Calculated properties

We ran GGA-PBEsol on NbRh2Al (P4/mmm) and found that its lowest Γ-point phonon frequency excluding acoustic modes (imaginary reported as negative) is 134.7 cm⁻¹, its ρab (phonon-limited, 300 K) is 13.00 μΩ cm, its c-axis ρe-ph at 300 K is 10.07 μΩ cm, its electron-phonon mass enhancement parameter λ is 0.563 and its electron mean free path (EMFP) at 300 K is 10.63 nm.
We ran r2SCAN meta-GGA on Cs4TlI5 (I4) and found that its ρ_calc is 4.060 g/cm³, its nearest-neighbor distance averaged over all atoms is 3.650 Å, its length of lattice vector a is 12.06 Å, its c is 7.708 Å and its average I nearest-neighbor distance is 3.575 Å.
When AuO2F6 (P-1) (at 2 GPa) is calculated with rVV10 (remark: without LO-TO splitting), the highest Γ-point phonon frequency is 1660 cm⁻¹.
We ran GW (G0W0 from HSE06) on ordered In0.75Al0.25P (Pm) and found that its theoretical Eg is 2.16 eV. In experiments on In0.75Al0.25P (alloy, P63mc), the band gap is 2.05 eV (nanostructure, 300 K, cathodoluminescence).
We ran HISS on Cs3CuF6 (P-1) and found that its largest local magnetic moment (spin contribution) is 1.354 μB.
We ran HSE12 on Pd8Ga (I4/mmm) and found that its cell volume per atom is 14.8 Å³/atom.
We ran N12 on Ag2ZnZrTe4 (I-4) and found that its CBM effective mass is 0.50 m0.
We ran DFT-LDA on hexagonal close-packed Ru (remark: without LO-TO splitting) and found that its highest Γ-point phonon frequency is 270 cm⁻¹.
We ran GGA-PBEsol on Au4CuGaAs (P4/mmm) and found that its cell volume per atom is 17.2 Å³/atom.
When NbV3Au2 (P-1) is calculated with r2SCAN meta-GGA, the ρ_calc is 11.45 g/cm³, the nearest-neighbor distance averaged over all atoms is 2.589 Å, the length of lattice vector a is 5.004 Å, the length of lattice vector b is 6.501 Å, the c is 6.838 Å and the average distance from V to its 10 nearest neighbors is 2.704 Å.
When Hg5SSeTe3 (R3m) is calculated with SevenNet-l3i5 (machine-learned potential), the incompressibility is 36 GPa.
We ran GGA-PBEsol on Ni2TaPO7 (Cm) (remark: not the ground state) and found that its incompressibility is 128 GPa.
We ran MACE-MPA-0 (machine-learned potential) on MnAlSn (I4mm) and found that its ΔEf is 0.07 eV atom⁻¹.
We ran r2SCAN meta-GGA on Ba2SrAl2As4 (C2/m) and found that its cell volume per atom is 28.4 Å³/atom.
When WMoNiAl (F-43m) is calculated with GGA-PBEsol, the cell volume per atom is 14.0 Å³/atom.
When ZnSnO3 (C2/m) is calculated with HSE06 hybrid DFT, the theoretical direct band gap is 2.693 eV. When ZnSnO3 (R-3) is measured, the optical gap is 3.7 eV (at an unstated temperature, by optical absorption).
When In3AlP3Sb (R3m) is calculated with vdW-DF2, the incompressibility is 44 GPa.
We ran PET-OMat-S (machine-learned potential) on Ba2PI (P-3m1) and found that its ΔEf is -1.47 eV atom⁻¹.
When FePt2Ni (P4/mmm) is calculated with r2SCAN meta-GGA, the length of lattice vector a is 3.855 Å, the c is 3.641 Å, the ρ_calc is 15.49 g/cm³, the nearest-neighbor distance averaged over all atoms is 2.651 Å, the minimum first-shell coordination distance d_min of Ni is 2.651 Å and the distance from Ni to its farthest first-shell neighbor is 2.726 Å. In experiments on FePt2Ni (P4/mmm), a = 3.871, c = 3.635 Å (ferronickelplatinum) and the density is 15.39 g/cm³ (ferronickelplatinum).
We ran r2SCAN meta-GGA on Y2Sc3N5 (R3m) and found that its theoretical Eg is 2.65 eV.
When Al2TeSe4 (I4/m) (+2% biaxial strain in the (001) plane, other dimensions held) is calculated with HSE06 hybrid DFT, the theoretical Eg is 2.26 eV.
When RbCu3TeSe (P3m1) is calculated with rSCAN, the hole effective mass mh* harmonically averaged over directions is 0.525 m0.
We ran r2SCAN meta-GGA on wurtzite Si0.5Ge0.5 and found that its cell volume per atom is 21.3 Å³/atom.
When hexagonal-diamond Ge (P63/mmc) (+1.5% shear strain between [0001] and [11-20]) is calculated with B1WC, the theoretical direct band gap is 0.509 eV.